Computed values

| Crystal | Symmetry | System | Functional | Remark | Result | observed |
|---|---|---|---|---|---|---|
| WY2 | I4/mmm, no. 139 | external pressure of 4 GPa | TM | - | density of states within about 0.2 eV of the Fermi energy 1.379 states/eV per atom; average Fermi velocity 3.519 10⁵ m/s | - |
| Pt3Co7 | Amm2 | - | DFT (r2SCAN) | - | magnetization M 1.42 μB/atom | - |
| ReCaF6 | R-3m, no. 166 | - | DFT-PBEsol | - | cell volume per atom 12.6 Å³ per atom | - |
| HfZr2S2Se4 | P3m1 | - | rev-vdW-DF2 | - | elastic stiffness constant C33 39.89 GPa; elastic stiffness constant C44 11.76 GPa; Hill-averaged Poisson ratio 0.215 | - |
| AgRu4MoNb2 | P4/mmm, no. 123 | ε_biax = -1% in the (001) plane | LDA (VWN) | - | density of states within about 0.2 eV of the Fermi energy 0.840 states/eV per atom | - |
| Zn3Cu4 | Immm, no. 71 | - | HISS | - | cell volume per atom 12.8 Å³ per atom | - |
| KCu4As3 | P4/mmm | - | DFT-PBEsol | - | density of states within about 0.2 eV of the Fermi energy 0.470 states/eV per atom | - |
| In2BPAs2 | Imm2, no. 44 | - | SevenNet-l3i5 (machine-learned potential) | without LO-TO splitting | highest phonon wavenumber at q = 0 (without LO–TO splitting) 596 cm⁻¹ | - |
| TiS | P-6m2 | - | DFT (r2SCAN) | - | density of states within about 0.2 eV of the Fermi energy 0.163 states/eV per atom; average Fermi velocity 2.537 10⁵ m/s | - |
| C5FeS5 | C2/c, no. 15 | - | r2SCAN+rVV10 | - | me* 2.96 m_0 | - |
| L21 Co2MnGe | - | ε_biax = +1.5% in the (001) plane | DFT (LDA) | - | density of states within about 0.2 eV of the Fermi energy 0.370 states/eV per atom; average Fermi velocity 4.453 10⁵ m/s; degree of spin polarisation around EF 65.82 %; maximum local spin moment 2.926 Bohr magnetons; magnetocrystalline anisotropy K per atom (K > 0 for an easy axis) -0.017 meV atom⁻¹; Ku -0.243 MJ/m³ | unstrained Co2MnGe (Fm-3m): ordered moment 3.25 μB (for Mn, XMCD) |
| ScHTeSe | Cmc21, no. 36 | - | AK13 | - | average electronic part of the relative permittivity 6.853; orientationally averaged refractive index in the long-wavelength limit 2.618 | - |
| RhPt2AlGa | Cmmm | - | DFT-PBEsol | - | density of states within about 0.2 eV of the Fermi energy 0.243 states/eV per atom | - |
| Mg6SnAl | P4/mmm | +1.5% biaxial strain in the (100) plane | SevenNet-0 (machine-learned potential) | - | cell volume per atom 22.1 Å³ per atom | - |
| HgS | P42/mnm | - | vdW-DF3-opt2 | doubtful: it includes the strain energy of another functional's geometry | E − E(R3m) 35.64 meV atom⁻¹ | - |
| Zn3Cd2Se3Te2 | R3m, no. 160 | external pressure of 2 GPa | evGW0@r2SCAN | - | calculated minimum direct energy gap 1.148 eV | - |
| Pt6Se | R-3m, no. 166 | - | SCAN | - | density of states within about 0.2 eV of the Fermi energy 0.610 states/eV per atom | - |
| Ni4PtRu | C2/m, no. 12 | - | DFT-PBEsol | - | cell volume per atom 11.7 Å³ per atom | - |
| AuCrS2 | P2/c | - | DFT (r2SCAN) | not the ground state | bulk modulus 88 GPa | - |
| C4H12Br2CuN20 | P4nc, no. 104 | - | HISS | - | maximum local spin moment 0.780 Bohr magnetons | - |
| Co2Ag3Al3 | P4/mmm | - | DFT (LDA) | - | cell volume per atom 13.6 Å³ per atom | - |
| Ni7Co2Fe3 | C2, no. 5 | ε_biax = -1% in the (001) plane | PET-OMat-S (machine-learned potential) | - | strain energy per atom 2.865 meV atom⁻¹; average in-plane stress (σxx + σyy)/2 (tensile > 0) -4.275 GPa | - |
| Ga2AgTa | P4/mmm, no. 123 | - | PET-OMat-S (machine-learned potential) | without LO-TO splitting | highest phonon wavenumber at q = 0 (without LO–TO splitting) 197 cm⁻¹ | - |
| BiYO4 | I41/amd, no. 141 | ε_biax = -1.6% in the (001) plane | DFT-PBEsol | - | me* 0.23 m_0 | - |